First-principles data

Within LDA, Ni5ZnSe (P4/mmm) is found to have an E_form of -0.1 eV/atom.
ordered AgGe0.5Si0.5Se2 (Fmm2) was studied in LDA, where its conduction-band effective mass equals 0.27 mₑ.
Within rMS-RPBEl, Ta2ZrCN2 (I4mm) (remark: doubtful: it includes the strain energy of another functional's geometry) is found to have an E_form of -1.0 eV/atom.
Within TM, ordered Mg0.5Cd0.5 (P4/mmm) is found to have a volume per atom of 20 Å³/atom. Experimentally, Mg0.5Cd0.5 (Pmma) has a volume of 21.31 Å³/atom (diffraction).
InLuFr2I6 (Fm-3m) was studied in GGA-PBEsol, where its E_form equals -1.4 eV/atom.
In3SbTe2 (Immm) (pressurized to 1 GPa) was studied in PET-OMat-S (machine-learned potential) (remark: without LO-TO splitting), where its maximum zone-center phonon frequency (no LO-TO splitting) equals 114 cm^-1.
Within rVV10, ZrPbS3Se (Cmc21) is found to have a volume per atom of 26 Å³/atom.
BaMg2S3 (Immm) was studied in GGA-PBEsol, where its harmonic average of the effective mass of holes over crystal directions equals 0.486 mₑ, its modulus of rigidity (Hill average) equals 32.52 GPa, its Young's modulus (Voigt–Reuss–Hill average) equals 82.34 GPa, its Poisson's ratio (Hill) equals 0.266 and its isotropic aggregate V_P equals 5.423 km s⁻¹.
Sc2TiN (Immm) was studied in GGA-PBEsol, where its volume per atom equals 16 Å³/atom.
ordered TaSi0.5Ge1.5 (Cm) (using the Mo2SiGe3 cell parameters) was studied in r²SCAN, where its λ_ep equals 0.246 and its electron mean free path at room temperature equals 16.31 nm.
Within r2SCAN+rVV10, AlSr (I4/mmm) (using the BaAl cell parameters) is found to have a density of electronic states g(E) within roughly 0.2 eV on either side of the Fermi level of 0.625 states/eV per atom.
Ga2Ag2Y (I4/mmm) was studied in HSE, where its incompressibility equals 85 GPa.
Within DD-RSH-CAM, RbK2PS4 (I-42m) is found to have a calculated lowest direct band-gap energy E_dir of 5.335 eV.
Within GGA-PBEsol, SnO2 (Pnma) is found to have a calculated lowest direct band-gap energy E_dir of 1.228 eV. Experiment gives SnO2 (rutile, P42/mnm) a band gap of 3.8 eV (powder, UV-vis-NIR diffuse reflectance).
Rh6TaHf (P4/mmm) was studied in rev-vdW-DF2 (remark: doubtful: it includes the strain energy of another functional's geometry), where its E_form equals -0.7 eV/atom.
GeSi5C5Sn (P3m1) (pressurized to 5 GPa) was studied in BLYP, where its calculated E_g equals 0.0 eV.